Computed values

DFT (PBE) predicts that a Ru substitutional on Mo (Ru(Mo)) in a sheet of ordered W0.5Mo0.5O2 (site fraction 1/6) (remark: doubtful: it includes the strain energy of another functional's geometry) has a substitution energy of 4.53 eV.
DFT (LDA) predicts that a sheet of NiClI (R3m) (1 layer) has a ΔEf of -0.48 eV per atom.
DFT (PBE) gives defect chalcopyrite ZnGa2Te4 (I-4) a length of lattice vector a of 6.059 Å and a lattice constant c of 12.02 Å. Measurements on ZnGa2Te4 (I-4) find a = 5.937, c = 11.87 Å (defect chalcopyrite, 298 K, structure uncertain).
Stillinger-Weber (force field) predicts that ordered ZnSe0.25Te0.625S0.125 (Pm, No. 6) has a G_VRH of 30.64 GPa, an isotropic Young's modulus in the Voigt–Reuss–Hill (VRH) scheme of 81.20 GPa, a maximum phonon frequency at Γ (simulation cell) of 408.8 cm⁻¹, a ΔE_mix vs. R3m Zn4SeTe3 and R3m Zn4SeS3 of 13.51 meV per atom, a Hill-averaged Poisson ratio of 0.325 and a vL (polycrystal) of 4.668 km s⁻¹.
BLYP predicts that a Cl substitutional on Se (Cl(Se)) (3-fold site) in InScSe3 (P6_3/mmc, No. 194) (16.7% Cl-doped) has a computed electronic gap between occupied and empty levels of 0.000 eV.
DFT (LDA) gives the (010) face of GeSi4C (Imm2, No. 44) (7.2-Å-thick slab) a computed VBM–CBM gap of 0.00 eV.
DFT (r2SCAN) predicts that a two-dimensional (2D) nanosheet of HfSn3Te6S2 (remark: doubtful) has a work function of 5.48 eV.
MACE-MPA-0 (machine-learned potential) gives a S substitutional on N (S(N)) (site 4 of 8) in GeSi2N4 (Pm, No. 6) (site fraction 1/16) a substitution energy of 2.73 eV.
vdW-DF-C09 predicts that ferroelectric LiTaO3 (R3c) has a computed VBM–CBM gap of 3.72 eV. When LiTaO3 (R3c) is measured, the band gap is 4.8 eV (powder, UV-vis diffuse reflectance).
vdW-DF-C09 gives a F substitutional on O (F(O)) (site 2 of 2) in strontium titanate (P4/mbm, No. 127) (site fraction 1/18) (remark: doubtful: it includes the strain energy of another functional's geometry) a substitution energy of -0.32 eV.
DFT (PBEsol) predicts that cesium aluminate (I4_1/amd, No. 141) (at a (001) biaxial strain of -1%) has a length of lattice vector a of 5.685 Å and a lattice constant c of 8.231 Å.
DFT (PBE) predicts that the (11-20) face of HfTaO4 (R-3m, No. 166) (7.1-Å-thick slab) has an electronic density of states near the Fermi level (within about 0.2 eV) of 0.396 states/eV per atom.
DFT (r2SCAN) gives the (010) face of PtPdGeSi (P2_1/m, No. 11) (7.2-Å-thick slab) a work function of 4.77 eV.
WC gives the (110) face of rock salt lead telluride (Fm-3m, No. 225) (4.6-Å-thick slab) a CBM depth below vacuum of 3.72 eV. In experiments on PbTe (Fm-3m), the electron affinity is 4.6 eV.
r2SCAN+rVV10 gives a neutral Ru-on-La antisite (Ru(La)) (site 1 of 7) in La7RuPdTe2 (Cm, No. 8) (33-atom supercell) (remark: doubtful: the average over energy may be far from the value at the Fermi level itself, and can even change the other way) an electronic density of states near the Fermi level (within about 0.4 eV) of 0.909 states/eV per atom.
DFT (r2SCAN) gives V substituting for Mo (site 1 of 3) in WMo6C7 (P-6m2) (5.56% V) an electronic density of states near the Fermi level (within about 0.4 eV) of 0.230 states/eV per atom.
hybrid DFT (HSE06) gives a neutral Al-on-vanadium antisite (Al(V)) in V2AlO4 (I4_1/amd, No. 141) (28-atom supercell) a net μ_spin per cell of 2 Bohr magnetons and a largest on-site spin moment of 2.161 Bohr magnetons.
PW91 gives a two-dimensional (2D) nanosheet of ordered HfSTe0.5Se0.5 (remark: doubtful: it includes the strain energy of another functional's geometry) a mixing enthalpy ΔH_mix with respect to HfSSe and HfSTe in the same 2D structure of 1.883 meV per atom.
DFT (PBE) predicts that a neutral Ge vacancy (V(Ge)) (site 2 of 5) in Si2Ge5C (P3m1, No. 156) (32-atom host supercell, chemical potentials taken from the elemental phases) (remark: doubtful: it includes the strain energy of another functional's geometry) has a formation enthalpy of 1.02 eV.
DFT (PBEsol) gives magnetite (iron(II,III) oxide) (remark: doubtful) an electronic density of states near the Fermi level (within about 0.4 eV) of 0.496 states/eV per atom.
DFT (r2SCAN) predicts that the (0001) surface of corundum-type In2O3 (R-3c) (4.8 Å film) has a mean nearest-neighbor separation of 2.026 Å, an extent of the slab's atomic coordinates along the surface normal of 3.180 Å and a minimum nearest-neighbour distance of 1.994 Å.
PBE+D3 predicts that ordered Al0.25In0.5Ga0.25P (P-42m, No. 111) has a cell volume per atom of 23.4 A^3/atom.
DFT (LDA) predicts that the (10-11) face of PtCu (R-3m, No. 166) (6.9-Å-thick slab) has an electronic density of states near the Fermi level (within about 0.2 eV) of 0.861 states/eV per atom.
GLLB-SC gives ordered Mg0.5Zn0.5Se (P3m1, No. 156) a CBM effective mass of 0.17 m₀.
DFT (PBE) predicts that the (110) face of rock salt lead selenide (Fm-3m, No. 225) (15.4-Å-thick slab) has an ionization potential (IP) of 4.49 eV.
DFT (r2SCAN) predicts that the (10-10) face of RhCo (R-3m, No. 166) (4.6-Å-thick slab) has a work function of 4.68 eV.
HSE06@PBE gives the (10-10) surface of Ga3PAs2 (P63mc) (6.8 Å film) a computed VBM–CBM gap of 1.82 eV.
r2SCAN+D4 gives the (11-20) face of Li4AgCuSb2 (R3m, No. 160) (6.9-Å-thick slab) a computed VBM–CBM gap of 0.24 eV.
DFT (PBEsol) gives the (11-20) surface of delafossite CuInO2 (R-3m) (5.0 Å film) a computed VBM–CBM gap of 0.39 eV.
optB88-vdW gives the (001) face of CaAgZn (C2/m, No. 12) (15.9-Å-thick slab) a work function of 2.31 eV.
DFT (PBEsol) gives a sheet of WSe2 an ionization potential (IP) of 5.14 eV.
DFT (PBEsol) predicts that the (0001) face of hexagonal close-packed lutetium (21.9-Å-thick slab) has a computed VBM–CBM gap of 0.00 eV. As measured, bulk Lu (P63/mmc) has a band gap of 0 eV (a metal, no gap).